When pyrochlore Lu2Pt2O7 (-3.6% biaxial strain in the (111) plane) is calculated with DFT-r2SCAN, the onset of strong absorption (10 per μm) is 3.140 eV, the refractive index at 589 nm is 2.831, the extinction coefficient at 589 nm is 0.003, the refractive index at 193 nm is 1.950 and the extinction coefficient at 193 nm is 1.166. When CrTi2HfN4 (Cmmm, #65) (-0.5% uniaxial strain along [010]) is calculated with DFT-PBEsol, the volume is 9.5 Å³ per atom. When Zr2TiPtSe8 (P2/m, #10) (at 2 GPa) is calculated with rev-vdW-DF2, the volume is 22.1 Å³ per atom. In experiments on unstrained RhPdO2 (R-3m), the band gap is 0 eV (metallic, no gap). We ran DFT-HSE06 on RhPdO2 (R-3m, #166) (-0.8% uniaxial strain along [0001]) and found that its calculated band gap is 0.00 eV. We ran PET-OMAD-S (machine-learned potential) on Rb3KCu2Sb2 (Pm, #6) (-2.4% uniaxial strain along [100]) and found that its volume is 33.8 Å³ per atom. When Ba6As3P (Cm) is calculated with PET-OMAD-S (machine-learned potential), the lowest optical phonon at the zone centre (negative if imaginary) is 23.26 cm⁻¹. When TiMn2Se6 (P-3m1) (at 4 GPa) is calculated with r²SCAN+rVV10, the density of states within about 0.2 eV of the Fermi level is 0.318 states/eV per atom, the spin polarisation near the Fermi level is 62.25 % and the largest spin moment on one atom is 3.317 μB. When Hg8S3Se4Te (P4/mmm, #123) is calculated with DFT-PBEsol, the volume is 22.6 Å³ per atom. We ran DFT (LDA) on NbPt3 (I4/mmm, #139) (-1.2% biaxial strain in the (001) plane) (remark: doubtful: the average over energy may be far from the value at the Fermi level itself, and can even change the other way) and found that its density of states within about 0.2 eV of the Fermi level is 0.533 states/eV per atom. When Ca2ScSbO6 (P4/mmm, #123) is calculated with DFT-PBEsol, the formation energy is -2.63 eV per atom. We ran LDA (VWN) on Li2ThBi2 (P-3m1, #164) (at 2 GPa) and found that its electron effective mass is 0.33 electron masses. We ran DFT-PBEsol on Mg2MnSe3 (Imm2, #44) (at 4 GPa) (remark: doubtful) and found that its hole mass (harmonic mean over directions) is 0.457 m_e. When Ba3As2Sb (P-62m, #189) (-3.6% biaxial strain in the (10-10) plane, other dimensions held) is calculated with DFT-HSE06, the mean distance to the nearest neighbour is 2.967 Å, the shortest distance from As to its first shell of neighbours is 2.549 Å and the longest distance from As to its first shell of neighbours is 2.549 Å. When CrAu2 (I4/mmm, #139) is calculated with DFT (LDA), the magnetic moment is 0.00 μB per atom. We ran DFT-HSE06 on LaAlO (P4/nmm) (+1% biaxial strain in the (001) plane) and found that its calculated band gap is 0.00 eV. When Li2CdSiS2Se2 (Pc, #7) is calculated with SevenNet-l3i5 (machine-learned potential), the bulk modulus is 36 GPa.